First-principles data

1. CdLi2STe (P3m1, no. 156), (0001)-plane biaxial strain: +4.5%: r2SCAN+SOC orientationally averaged effective hole mass (harmonic average) 0.426 m_0
2. CeNi2P2 (I4/mmm), -1.6% biaxial strain in the (100) plane: r²SCAN calculated VBM–CBM gap 0.00 eV
3. C6H4N2O4 (P21/c, no. 14), pressure: 1.5 GPa: HISS calculated smallest direct gap 3.674 eV
4. ZrGeO4 (Cm): r²SCAN formation energy per atom -2.65 eV per atom
5. Br4CdNa2 (Cmmm, no. 65), under uniaxial strain of -2.25% in the [001] direction: mTASK absorption edge at α = 10 μm⁻¹ 5.942 eV, power reflection coefficient at 589 nm 5.475 %, index of refraction at 589 nm 1.611, imaginary part of the refractive index at 589 nm 0.000, index of refraction at 193 nm 2.023, imaginary part of the refractive index at 193 nm 0.305
6. CuH3K (P63/mmc, no. 194): HSE06 (remark: doubtful: the run may have ended in a false, metastable or unconverged electronic or spin state) electronic density of states near the Fermi level (within about 0.2 eV) 0.150 states/eV per atom, VRH shear modulus G 17.24 GPa, Hill-averaged Young's modulus 42.83 GPa, elastic constant C11 42.99 GPa, elastic constant C12 13.89 GPa, elastic constant C13 2.53 GPa
7. PuSi2 (P6/mmm, no. 191): LDA (remark: not the ground state) V/N 17.3 Å3/atom; vs experimental value: PuSi2 (I41/amd): volume 17.99 Å³/atom (diffraction)
8. Cr2O5Sr2 (Pmmm, no. 47), fixed Sr2Ti2O5 cell: HSE06 net magnetic moment μ 0.67 μB per atom
9. AsCl3 (R-3, no. 148): PET-MAD-S 1.6+D3(BJ) (machine-learned potential) (remark: without LO-TO splitting) highest Γ-point phonon frequency 392 cm⁻¹
10. Ba5La2Sn8Sr (I4/mmm, no. 139): MS-B86bl calculated VBM–CBM gap 0.00 eV
11. Zn3Hg2STe4 (R3m): PBEsol bulk modulus K 48 GPa
12. Bi2LiNbO6 (R3, no. 146), R3 site ordering, fraction of unlike pairs = 50%: HSE12s calculated VBM–CBM gap 3.70 eV
13. Bi4S2SeTe3 (Imm2, no. 44): BEEF-vdW V/N 32.4 Å3/atom
14. Y2Pt4PbGa (P-31m): r²SCAN crystal density 12.90 g/cm3, avg. NN distance rNN 2.715 Å, unit-cell edge length a 7.812 Å, c-axis length 9.027 Å
15. Fe5Pd (P-3m1): PBEsol V/N 12.1 Å3/atom
16. Ba2Na2O2S4U (P-1, no. 2), under uniaxial strain of +2.4% in the [001] direction: DD-r2SCANH calculated VBM–CBM gap 3.28 eV